Simulation summary

Calculations on BaSrCuO3 (space group Imm2) with DFT-PBEsol yield a N(E) within ~0.2 eV of E_F of 0.119 states/eV per atom.
Calculations on Ni₅Ge₂Si₃ (space group P4/mmm, tetragonal) with DFT (r2SCAN) yield a N(E) within ~0.2 eV of E_F of 0.340 states/eV per atom.
Calculations on Ni₃Sb (space group P6₃/mmc, hexagonal) (+1% (0001) biaxial strain) with PBEsol+SOC yield a N(E) within ~0.2 eV of E_F of 0.813 states/eV per atom.
With DFT-PBE, we obtain for NiPt (space group P-6m2) a N(E) within ~0.2 eV of E_F of 1.817 states/eV per atom, a DOS spin polarization near E_F of -75.79 % and a maximum site-projected spin moment of 0.844 μB. In experiments on Ni0.5Pt0.5 (alloy, Fm-3m), the ordered moment is 0.28 μB (for Ni, magnetic diffuse neutron scattering).
Calculations on MoNi (space group R3̄m, rhombohedral) with DFT-PBEsol yield a N(E) within ~0.2 eV of E_F of 1.215 states/eV per atom and a ⟨v_F⟩ of 4.186 10⁵ m/s.
Calculations on NiCu₂ (space group I4/mmm, tetragonal) (lattice parameters set to PtCu₂ values) with DFT-PBE (remark: doubtful) yield a N(E) within ~0.2 eV of E_F of 0.640 states/eV per atom.
With LAK, we obtain for Ni₃AgIn₆ (space group P3m1, trigonal) (-1.2% (112̄0) biaxial strain) a N(E) within ~0.2 eV of E_F of 0.232 states/eV per atom.
With DFT (LDA), we obtain for CoMn (space group R3̄m, rhombohedral) (remark: doubtful) a N(E) within ~0.2 eV of E_F of 1.621 states/eV per atom and a ⟨v_F⟩ of 3.282 10⁵ m/s.
Calculations on Y₂PtZn (space group P4/mmm, tetragonal) with DFT-PBE yield a N(E) within ~0.2 eV of E_F of 0.596 states/eV per atom, a ⟨v_F⟩ of 4.560 10⁵ m/s, a Voigt–Reuss–Hill shear modulus of 36.47 GPa, an E_VRH of 94.72 GPa, an elastic stiffness constant C11 of 130.0 GPa and an elastic stiffness constant C12 of 62.74 GPa.
With DFT-PBEsol, we obtain for Ni (space group Fm-3m) (+1.5% biaxial strain in the (001) plane, other dimensions held) a N(E) within ~0.2 eV of E_F of 1.761 states/eV per atom, a ⟨v_F⟩ of 2.749 10⁵ m/s, a DOS spin polarization near E_F of -79.69 % and a maximum site-projected spin moment of 0.722 μB. When unstrained Ni (fcc, Fm-3m) is measured, the ordered moment is 0.6 μB (for Ni, 0 K, neutron diffraction).
Calculations on cobalt aluminide (space group P2₁3, cubic) ((111)-plane biaxial strain: +4.5%, cell clamped out of plane) with DFT-PBE yield a N(E) within ~0.2 eV of E_F of 0.923 states/eV per atom.
With DFT (LDA), we obtain for TiMoN₂ (space group P6₃/mmc, hexagonal) (-2% (0001) biaxial strain) a N(E) within ~0.2 eV of E_F of 0.331 states/eV per atom, an energy difference ΔE with respect to the unstrained lattice of 18.63 meV/atom and a mean in-plane stress (negative in compression) of -16.26 GPa.
With r2SCAN+rVV10, we obtain for AuAgIn₃ (space group C2, monoclinic) (lattice parameters set to AuAgSn₃ values) (remark: doubtful) a N(E) within ~0.2 eV of E_F of 0.415 states/eV per atom.
With WC, we obtain for La₃CoBr₃ (space group Pm3̄m, cubic) a N(E) within ~0.2 eV of E_F of 1.131 states/eV per atom.
Calculations on Ca₃Hf₃Cd₂C₂ (space group P4̄m2, tetragonal) (-1.5% (001) biaxial strain) with DFT (r2SCAN) (remark: doubtful: the average over energy may be far from the value at the Fermi level itself, and can even change the other way) yield a N(E) within ~0.2 eV of E_F of 0.745 states/eV per atom.
Calculations on Hf₂Zr₃SiCN₃ (space group Imm2, orthorhombic) with DFT-PBE yield a N(E) within ~0.2 eV of E_F of 0.309 states/eV per atom.